Computed values

- SnSe with 10^15 silver dopant atoms per cubic centimetre, synthesized at 500 °C with the anion share set to 1: HSE (33% exact exchange) defect energies in mass action log₁₀ of the free-hole density n_h in cm⁻³ 19.03, base-10 logarithm of the compensating charge per cubic centimeter 14.11, supersaturation expressed as a chemical potential difference -0.732 eV
- diamond cubic silicon (space group Fd-3m, cubic): r2SCAN mean atomic volume 20.2 Å³/atom [measured: volume = 20.02 Å³/atom (diffraction)]
- Bi2OS2 (space group P4/nmm, tetragonal): r2SCAN+rVV10 exfoliation energy 37.2 meV Å⁻², exfoliation energy without dispersion correction 19.3 meV Å⁻²
- GaAs, doped with 10^19.9 cm⁻³ Be, grown at 1000 °C with anion share 0.6 and 10^−1 bar of hydrogen, annealed at 550 °C: VASP (PBEsol) log₁₀ of the free-hole density n_h in cm⁻³ 19.90, base-10 logarithm of the compensating charge per cubic centimeter 15.84, log₁₀ of the solute saturation concentration in cm⁻³ 20.94, supersaturation expressed as a chemical potential difference -0.673 eV
- Ba3Al2Si2 (space group Immm, orthorhombic): PBEsol density 4.11 g cm⁻³, DOS(E_F) 0.58 per eV per atom
- LaNiIn (space group C2/m, monoclinic): r2SCAN E_f -0.54 eV atom⁻¹
- Sc2Al6H (space group Imm2, orthorhombic): r2SCAN E_f -0.35 eV atom⁻¹
- CuAlO2–CuGaO2 alloy (50% CuGaO2) doped with Mg to 10^19.9 cm⁻³, grown at 950 °C, anion share 0.6, copper share 1 and a hydrogen partial pressure of 10^−2 bar, with a post-growth anneal at 600 °C: our DFT code (r2SCAN) (remark: hydrogen from H2 or its compound with the anion, whichever gives it the lower chemical potential) log₁₀ of the free-hole density n_h in cm⁻³ 19.36, supersaturation expressed as a chemical potential difference -0.813 eV
- ScTi10As12 (space group R3m, rhombohedral): r2SCAN density 5.69 g cm⁻³, signed distance to the hull of all other phases (positive above) 38 meV/atom, E_coh per atom 4.73 eV atom⁻¹, DOS(E_F) 0.57 per eV per atom
- indium(I) chloride (InCl) (space group P4/nmm, tetragonal): r2SCAN+rVV10 mean atomic volume 28.4 Å³/atom [measured: InCl (P213): volume = 29.56 Å³/atom (diffraction)]
- BaLa2PdO5 (space group P4/mbm, tetragonal): HSE06 calculated bandgap energy 4.27 eV
- CsAs4O6F (space group P6/mmm, hexagonal): optB86b-vdW E_f -1.49 eV atom⁻¹